DFT results

Q: What does DFT-LDA give for ordered Mg0.5Zn0.5O [C2/m, monoclinic]?
A: The calculated energy band gap is 2.04 eV.
When Mg0.5Zn0.5O (alloy) is measured, the band gap is 4.5 eV (film, metastable solid solution).

Q: What does HSE06@PBE give for InCaRbP2 [P-4m2, tetragonal]?
A: The calculated energy band gap is 1.55 eV.

Q: What does GFN1-xTB (tight binding) give for GeSi2 [Cm, monoclinic] (-0.75% uniaxial strain along [001])?
A: The volume per atom is 22.7 Å³/atom.

Q: What does DFT (PBEsol) give for TaRuPb2O6 [Pmm2, orthorhombic] (remark: doubtful: it includes the strain energy of another functional's geometry)?
A: The formation energy per atom is -1.78 eV atom⁻¹.

Task: estimate the PET-OMat-S (machine-learned potential) result for Zn6HfSrGe3 [P-6, hexagonal] (+1.6% biaxial strain in the (0001) plane).
Answer: volume per atom 18.8 Å³/atom

Q: What does MEAM (force field) give for Co6Cu [R-3m] (+2% biaxial strain in the (0001) plane)?
A: The energy difference ΔE with respect to the unstrained lattice is 9.153 meV per atom and the mean in-plane stress σ_∥ (positive = tensile) is 6.277 GPa.

Task: estimate the DFT (PBE) result for CuCoTi2 [P4/mmm, tetragonal] (+1% uniaxial strain along [100]).
Answer: DOS near E_F (about ±0.2 eV) 1.168 states/eV per atom and Fermi velocity averaged over the Fermi surface 2.680 10⁵ m/s

Q: What does PBE+D3(BJ) give for antimony sulfide (Sb2S3) [C2/m, monoclinic] (-1.5% uniaxial strain along [100])?
A: The volume per atom is 23.7 Å³/atom.
In the lab, unstrained Sb2S3 (Pnma) shows a volume of 24.30 Å³/atom (diffraction).

Task: estimate the DFT (r2SCAN) result for AgLiO [P4/mmm] (at 2.5 GPa) (remark: doubtful).
Answer: lowest optical-branch frequency at the BZ center (negative for an imaginary mode) 85.90 cm⁻¹

Task: estimate the DFT (PBEsol) result for NbTi3Si2Ge2 [Pmmm, orthorhombic] (at 4 GPa).
Answer: DOS near E_F (about ±0.2 eV) 0.605 states/eV per atom

Q: What does PBE+U give for Zr2CoFe3O8 [C2/c, monoclinic]?
A: The formation energy per atom is -2.46 eV atom⁻¹.

Task: estimate the PBE+U result for Cr4CdO9 [P4/n, tetragonal].
Answer: largest single-site spin moment (m_max) 2.290 μ_B

Task: estimate the DFT (PBE) result for SnNi2Sc2 [P4/mbm, tetragonal].
Answer: volume per atom 17.2 Å³/atom
As measured, it has a volume of 17.00 Å³/atom (diffraction).

Task: estimate the r2SCAN+rVV10 result for CoCl2 [P-3m1].
Answer: lowest optical-branch frequency at the BZ center (negative for an imaginary mode) 167.3 cm⁻¹

Task: estimate the r2SCAN+D4 result for BiSbSe3 [R3m].
Answer: volume per atom 28.3 Å³/atom

Q: What does rev-vdW-DF2 give for PHF2 [P2_12_12_1, orthorhombic] (+2% biaxial strain in the (001) plane, other dimensions held)?
A: The energy difference ΔE with respect to the unstrained lattice is 0.679 meV per atom and the mean in-plane stress σ_∥ (positive = tensile) is 0.422 GPa.

Q: What does PET-OMat-S (machine-learned potential) give for Ni3Pd2MnFe2 [Pmm2, orthorhombic] (remark: not the ground state; without LO-TO splitting)?
A: The highest Γ-point phonon frequency is 254 cm⁻¹.

Task: estimate the MACE-MPA-0 (machine-learned potential) result for Hg3S2Se [P3m1, trigonal].
Answer: elastic constant C44 11.57 GPa, ν_VRH 0.360, longitudinal acoustic velocity (polycrystalline average) 2.940 km/s, aggregate shear-wave velocity V_S 1.375 km/s and elastic-constant Debye temperature T_D 151.0 K

Task: estimate the PET-OMat-S (machine-learned potential) result for NbSiC2 [R3m, rhombohedral].
Answer: elastic constant C44 49.33 GPa, ν_VRH 0.312, longitudinal acoustic velocity (polycrystalline average) 7.750 km/s, aggregate shear-wave velocity V_S 4.048 km/s and elastic-constant Debye temperature T_D 581.4 K

Task: estimate the PBE+U result for titanium orthosilicate (TiSiO4) [F-43m, cubic] (on the lattice of SnSiO4).
Answer: polycrystalline shear modulus in the Voigt-Reuss-Hill approximation 30.97 GPa, VRH Young's modulus 82.07 GPa, elastic constant C11 107.0 GPa, elastic constant C12 63.64 GPa and elastic constant C44 39.32 GPa

Task: estimate the DFT (PBE) result for GaCoFeMn [F-43m, cubic].
Answer: magnetization M 0.76 μB/atom
As measured, it has a saturation moment per atom of 0.8025 μB (5 K, SQUID magnetometry).

Q: What does MACE-MPA-0 (machine-learned potential) give for Sn3Sr2BaO9 [P-3m1, trigonal]?
A: The B_0 is 137 GPa.

Task: estimate the DFT (PBEsol) result for WGeSi [P4mm, tetragonal].
Answer: calculated energy band gap 0.00 eV

Task: estimate the revTPSS result for MnGeSb2TeSe4 [Cm, monoclinic].
Answer: magnetization M 0.56 μB/atom